DFT results

| formula | symmetry | case | method | remark | result | expt. |
|---|---|---|---|---|---|---|
| InKTe₂ | I4/mcm | on the lattice of TlInTe2 | GLLB-SC | - | electron effective mass 0.25 mₑ | - |
| BaMnSb₂ | I4/mmm | - | DFT (PBEsol) | - | volume per atom 29 Å^3/atom | volume = 31.22 Å³/atom (diffraction) |
| O₉Pb₃SnTi₂ | P4/mmm | - | B3LYP | - | computed min. direct gap 3.284 eV | - |
| D022 Al₃Nb | - | - | PET-OMAD-S (machine-learned potential) | - | volume per atom 16 Å^3/atom | - |
| Bi₂S₃ | R3̄m | - | PET-OMAD-S+D3(BJ) (machine-learned potential) | without LO-TO splitting | highest Γ-point phonon frequency 273 cm^-1 | - |
| HfZrTiS6 | P3m1 | - | MACE-MPA-0 (machine-learned potential) | - | elastic tensor component C44 26.96 GPa; Voigt-Reuss-Hill Poisson ratio ν_VRH 0.262; aggregate compressional wave velocity VP 5.568 km/s; speed of sound (shear waves, polycrystal) 3.162 km/s; Debye characteristic temperature from elastic data 401.9 K | - |
| O₈Si₃Sn | Pmm2 | - | DFT (r2SCAN) | - | hole eff. mass (directional harmonic avg.) 1.433 mₑ | - |
| Pt | - | - | AM05 | - | volume per atom 15 Å^3/atom | volume = 15.09 Å³/atom (diffraction) |
| Co2PtNiSi4 | Pm | -1% biaxial strain in the (010) plane | PET-OMat-S (machine-learned potential) | - | volume per atom 13 Å^3/atom | - |
| Cu₆SbSn | Pmm2 | +3% uniaxial strain along [001], other dimensions held | BLYP | doubtful: it relaxed to a cell whose proportions differ from the given one's by over 8% | near-Fermi-level density of states (DOS, window half-width ≈ 0.2 eV) 0.313 states/eV per atom; strain-induced change in total energy 2.852 meV/atom; longitudinal stress in uniaxial tension (+) or compression (−) 1.830 GPa | - |
| CdMgO₃Zn | Cm | - | DFT (PBEsol) | - | computed min. direct gap 0.805 eV | - |
| PtNiGe2 | Pmc21 | -3% uniaxial strain along [001], other dimensions held | DFT (PBEsol) | - | near-Fermi-level density of states (DOS, window half-width ≈ 0.2 eV) 0.290 states/eV per atom; strain-induced change in total energy 11.26 meV/atom; longitudinal stress in uniaxial tension (+) or compression (−) -8.322 GPa | - |
| KLaO₆RuZr | F4̄3m | - | DFT (PBEsol) | - | volume per atom 13 Å^3/atom | - |
| Mo₂SSe₃ | P3m1 | - | GFN1-xTB (tight binding) | doubtful: it relaxed to a cell whose proportions differ from the given one's by over 8% | computed band gap 0.8 eV | - |
| GeSi₅ | I4̄m2 | -0.5% biaxial strain in the (110) plane | DFT (PBEsol) | - | strain-induced change in total energy 0.532 meV/atom; average in-plane normal stress (+ tensile, − compressive) -0.824 GPa | - |
| Bi₂GaSbTe₆ | - | two-dimensional structure, on the lattice of Bi2InSbTe6 | hybrid DFT (HSE06) | - | computed band gap 1.0 eV | - |
| Al₇Ni | P6̄m2 | +0.75% biaxial strain in the (0001) plane | DFT (PBEsol) | - | volume per atom 15 Å^3/atom | - |
| HfS₂Se₂Sn | - | two-dimensional structure, -1.6% biaxial strain in its plane | DFT (PBEsol) | - | work function Φ 6.0 eV | - |
| Hg₃SSe₂TeZn | Pm | +2% biaxial strain in the (001) plane | DFT (PBEsol) | - | length of lattice vector a 7.548 angstrom; unit cell dimension b 4.361 angstrom; lattice constant c 7.344 angstrom; mass density 7.216 g/cm^3; mean nearest-neighbour (NN) spacing 2.564 angstrom; distance from tellurium to the closest atom in its first coordination shell 2.749 angstrom | - |
| Na2TaNbO6 | Pmm2 | at 3 GPa | DFT (r2SCAN) | - | longest O–neighbour distance in the first coordination sphere 2.076 angstrom; dilatation ΔV/V -1.709 % | - |
| GeS₂Sb₂Te₂ | - | two-dimensional structure, +0.8% biaxial strain in its plane | HSE06@PBE | doubtful | ionization potential 6.6 eV | - |
| CFe₆PbSn₃ | P6₃/mmc | - | DFT (PBE) | - | net magnetic moment μ 1.0 μ_B/atom | - |
| O₅Ta₂ | Pmm2 | +1% uniaxial strain along [001] | PET-OMat-S (machine-learned potential) | - | volume per atom 13 Å^3/atom | unstrained O5Ta2 (Pmmm): volume = 12.73 Å³/atom (diffraction) |
| CoFeMnPt | P4mm | -3% uniaxial strain along [001] | DFT (PBEsol) | doubtful | degree of spin polarisation around EF -49.32 % | - |